Simulation summary

At the PBEsol level, a sheet of Y2Sb4Te9 shows a mean distance to the nearest neighbour of 2.978 Å, a height between the outermost atoms of 7.320 Å, a lattice constant a of 4.245 Å, a lattice constant b of 22.40 Å and a mean distance from the Y site to its 6 nearest neighbours of 3.062 Å.

According to PBE, Li2 Nb1 O6 Ta1 (R3, rhombohedral) (R3 ordering, 100% unlike pairs) has a calculated band gap of 3.5 eV.

At the PBE+D3(BJ) level, TaMoAs2Cl2 (Cm) (+2.4% uniaxial strain along [001]) shows a volume of 19 Å³/atom.

According to HSE06, O3 Pb1 Tl2 (Cmcm, orthorhombic) (fixed Cs₂PbO₃ cell) has a calculated band gap of 1.4 eV.

According to HSE06, B2NAs (P-4m2) has a calculated smallest direct gap of 0.930 eV.

According to LDA, Al1 Ga1 Ti2 (P4/mmm, tetragonal) (remark: without LO-TO splitting) has a top optical phonon of 313 cm-1.

At the PBEsol level, As2 Ba1 Mn2 (I4/mmm, tetragonal) (at 20 gigapascals) shows a density of states within about 0.2 eV of the Fermi level of 0.633 states/eV per atom, a spin polarisation near the Fermi level of -6.67 % and a largest spin moment on one atom of 1.589 μB. In experiments on As2 Ba1 Mn2 (tetragonal ThCr2Si2-type, I4/mmm) at ambient pressure, the ordered moment is 3.88 μB (for Mn, 10 K, neutron powder diffraction).

According to PBE, Na6CrAs4 (P63mc) has a net moment of 0.0 μB/atom.